| compound | symmetry | case | method | remark | calculated band gap [eV] | lab value |
|---|---|---|---|---|---|---|
| Ta2V3CN4 | No. 38 | - | revPBE | - | 0.00 | - |
| ordered Sn0.4Si0.6 | No. 8 | +2% biaxial (001) strain at constant perpendicular cell length | DFT (PBEsol) | - | 0.23 | - |
| RuPtGeSi | No. 4 | - | HSE03 | - | 0.00 | - |
| MgGeSb2 | No. 166 | - | optB88-vdW | - | 0.00 | - |
| CdSn3S4 | No. 166 | under uniaxial strain of -1.5% in the [0001] direction | MS2 | doubtful: the gap is so narrow that the bands may be crossed or inverted | 0.08 | - |
| IrCuAl | C2/m | - | DFT (PBE) | - | 0.00 | - |
| gamma-InSe | R3m | -2% uniaxial strain along [0001] | HSE06@PBE | doubtful: a single step from semilocal orbitals may not be sound here | 0.64 | unstrained InSe (rhombohedral, R3m): band gap = 1.32 eV (indirect) |
| cubic BAs | No. 216 | -2.4% biaxial (001) strain at constant perpendicular cell length | GW (G0W0 from PBE) | - | 1.64 | unstrained BAs (cubic (zinc blende), F-43m): band gap = 1.82 eV (single crystal, 300 K, UV-visible absorption) |
| ordered WS1.75Se0.25 | No. 156 | (0001) biaxial strain, ε = -1% | optB88-vdW | - | 0.81 | - |
| ZnSO4 | No. 216 | under an applied pressure of 6 GPa | DFT (PBE) | - | 4.95 | - |
| Pb3Zr2TiO9 | Pm | +1.6% biaxial strain in the (010) plane, other dimensions held | DFT (r2SCAN) | - | 2.98 | - |
| PbHfO2S | No. 123 | under an applied pressure of 3 GPa | DFT (PBE) | - | 1.46 | - |
| Mn3FeP4 | No. 6 | - | AM05 | - | 0.00 | - |
| ordered Hf0.75Zr0.25O2 | No. 115 | (001) biaxial strain, ε = -1.2% | PBE0@PBE | - | 7.19 | - |
| Ru7B3 | No. 186 | (10-10) biaxial strain, ε = +1% | DFT (PBEsol) | - | 0.00 | unstrained Ru7B3 (P63mc): band gap = 0 eV (a metal, no gap) |
| BN | No. 187 | - | B3PW91 | - | 6.03 | optical gap = 6.04 eV (deep-UV cryogenic micro-photoluminescence of the exciton) |
| sinoite (Si2N2O) | - | under uniaxial strain of -1% in the [001] direction | MS2 | - | 5.49 | - |
| Ti2N2O | No. 36 | (100) biaxial strain, ε = -1% | PBE0 | - | 4.04 | - |
| CdZnSSe | No. 26 | under uniaxial strain of +2.4% in the [010] direction | PBE0@PBE | - | 2.67 | Cd0.5Zn0.5S0.5Se0.5 (wurtzite, P63mc): band gap = 2.43 eV (film, 300 K, optical transmission) |
| Sn2Ge2SSe3 | Pm | +3% biaxial strain in the (001) plane | HSE06@PBE | - | 1.45 | - |
| ordered Sc0.75In0.25N | No. 221 | - | r2SCAN0 | - | 2.38 | - |
| 1T-HfS2 | - | -3% biaxial (0001) strain at constant perpendicular cell length | GW (G0W0 from PBE) | - | 1.42 | HfS2 (P-3m1): band gap = 1.96 eV (n-type) |
| YInB2N4 | Cm | at 10 GPa | DFT (PBEsol) | - | 0.76 | - |
| CaFCl | No. 216 | in the unit cell of PbFCl | GLLB-SC | - | 10.40 | - |
| ordered W0.5Mo0.5S2 | - | two-dimensional (2D) nanosheet, -0.75% in-plane biaxial strain | HSEsol | - | 2.47 | - |
| CuScSi2O6 | C2/c | - | hybrid DFT (HSE06) | - | 4.39 | - |
| Li2HfO3 | No. 12 | (001) biaxial strain, ε = +3% | HSE06@PBE | - | 5.97 | - |
| Ga3B2NP4 | No. 160 | +6.75% shear deformation between [0001] and [11-20] | DFT (PBEsol) | - | 0.00 | - |
| Pt2Ni2SiGe3 | No. 6 | under uniaxial strain of +1% in the [001] direction | DFT (PBEsol) | - | 0.00 | - |
| Cs2CuInI6 | No. 225 | under an applied pressure of 1 GPa | BLYP | - | 0.00 | - |
| GeSe | No. 225 | in the unit cell of SnSe | hybrid DFT (HSE06) | - | 0.73 | unstrained GeSe (orthorhombic, Pnma): band gap = 1.16 eV |
| Ca3CdO4 | No. 65 | uniaxial ε_[100] = -1.5%, ε_⊥ = 0 | DFT (PBE) | - | 2.83 | - |